Formula, Space group, System, Theory, Remark, Computed lowest direct bandgap [eV], experimental value
ZrSSe, Pmn21, -, HSE06+D3, -, 1.525, -
GeSi2Sn3 (010), "Cm, No. 8", "film thickness: 8.5 Å, termination: H", HSE06, -, 1.578, -
Cd5HgO6, C2/m, -, HSE06, doubtful, 0.328, -
AcBi2Li3 (11-20), "P-3m1, No. 164", film thickness 9.5 Å, r2SCAN, -, 1.058, -
CdHgMg2Te4 (11-20), "P3m1, No. 156", film thickness 6.9 Å, HSE06, -, 2.552, -
CuSScSe2Sr, "Cmcm, No. 63", -, r2SCAN, -, 1.266, -
In2PSb, Cm, "(010) surface, 6.6 Å film", HISS+SOC, -, 1.325, -
Pb2SnS3, Immm, -, HSE12s, -, 0.294, -
UO3, P212121, "(100) surface, 7.8 Å film", HSE06, -, 3.703, bulk UO3 (P21): band gap = 2.17 eV (experimental value quoted from Idriss)
CSScY (11-20), "R3m, No. 160", film thickness 8.9 Å, HSE06, -, 0.835, -
AuCoS2, "R-3m, No. 166", -, PBEsol, -, 0.894, -
Pb4Se2SnTe3, "Cm, No. 8", -, PBEsol, -, 0.274, -
GaH2K (001), "Cmcm, No. 63", film thickness 4.5 Å, HSE06, -, 2.126, -
PbSe2Sr (110), "P4/mmm, No. 123", film thickness 15.4 Å, BLYP, -, 1.104, -
Ge4Sn (110), "I41/a, No. 88", "film thickness: 9.8 Å, termination: H", HSE06, -, 1.942, -
LaPSZn (11-20), "R-3m, No. 166", film thickness 8.6 Å, r2SCAN, -, 1.842, -